First-principles data

Compound	Symmetry	System	Functional	Remark	Result	lab value
rhombohedral LiSbSe2	No. 166	-	WC	-	lowest Γ-point phonon frequency excluding acoustic modes (imaginary reported as negative) 78.07 cm⁻¹	-
orthorhombic Zn8Eu2Ca	No. 71	-	PBE+U	-	volume per atom 22 Å³ per atom	-
EuIn2Si2	P4mm	-	PET-OMat-S (machine-learned potential)	-	volume per atom 29 Å³ per atom	-
Ir	-	at 5 GPa	MS2	-	volume per atom 14 Å³ per atom	Ir (Fm-3m) at ambient pressure: volume = 14.15 Å³/atom (diffraction)
monoclinic AgW3Ta	No. 8	-2% uniaxial strain along [001]	PBEsol	doubtful: the average over energy may be far from the value at the Fermi level itself, and can even change the other way	density of states within about 0.2 eV of the Fermi energy 0.637 states/eV per atom	-
CaAgCoAs2	I-4m2	-	PBE	-	density of states within about 0.4 eV of the Fermi energy 0.686 states/eV per atom; maximum site-projected spin moment 1.259 μ_B	-
rhombohedral MgSiO3	No. 161	+2.4% biaxial strain in the (0001) plane, other dimensions held	WC	-	effective mass of electrons 0.40 m_e	-
hexagonal RuMo	No. 187	at 7.5 GPa	PBEsol	-	volume per atom 14 Å³ per atom	-
tetragonal Al2Th3	No. 127	+3% biaxial strain in the (001) plane, other dimensions held	PET-MAD-S 1.6 (machine-learned potential)	-	lowest Γ-point phonon frequency excluding acoustic modes (imaginary reported as negative) 45.79 cm⁻¹	-
Ga2AlAs3	P3m1	-	LDA	-	volume per atom 22 Å³ per atom	-
orthorhombic AlRuBi2O6	No. 25	-	r²SCAN	-	density of states within about 0.2 eV of the Fermi energy 0.200 states/eV per atom; spin polarization near the Fermi level -90.72 %; maximum site-projected spin moment 0.818 μ_B	-
monoclinic VNaF4	No. 14	-	PBE+U	-	magnetic moment per atom 0.3 μB/atom	-
monoclinic I2O5	No. 14	-1.5% biaxial strain in the (010) plane	r²SCAN	-	theoretical energy band gap 3.2 eV	-
cubic Co7Hf4Ge6	No. 229	-	PBEsol	-	volume per atom 14 Å³ per atom	-
tetragonal CoMnAs	No. 129	-	LDA	doubtful	density of states within about 0.2 eV of the Fermi energy 0.493 states/eV per atom; spin polarization near the Fermi level -28.15 %	-
trigonal MoCrCN	No. 156	-2% biaxial strain in the (0001) plane	HSE06	-	magnetic moment per atom 0.3 μB/atom	-
tetragonal WSnO5	No. 107	-	PET-OMAD-S (machine-learned potential)	-	lowest Γ-point phonon frequency excluding acoustic modes (imaginary reported as negative) -155.4 cm⁻¹	-
InAlSb2	P-4m2	-1.5% biaxial strain in the (001) plane	PET-MAD-S 1.6 (machine-learned potential)	-	lowest Γ-point phonon frequency excluding acoustic modes (imaginary reported as negative) 46.25 cm⁻¹	-
rhombohedral Au3Rb3Sb2	No. 166	-1.5% uniaxial strain along [0001]	HSE06@PBE	-	theoretical energy band gap 1.6 eV	-
monoclinic Hg3Cd3S5Se	No. 8	-	Stillinger-Weber (force field)	-	volume per atom 25 Å³ per atom	-
triclinic SnSSe	No. 1	-	PBE	-	theoretical lowest direct band-gap energy E_dir 1.383 eV	-
trigonal Ni2NaRb3F8	No. 164	-	r²SCAN	-	magnetic moment per atom 0.3 μB/atom	-
trigonal MoHfTaC3	No. 156	-	MACE-MPA-0 (machine-learned potential)	-	volume per atom 11 Å³ per atom	-
hexagonal MoWS4	No. 187	-2% biaxial strain in the (0001) plane	HSE06	-	theoretical energy band gap 1.4 eV	unstrained MoWS4 (alloy, P63/mmc): band gap = 1.4 eV (photoluminescence at ambient conditions)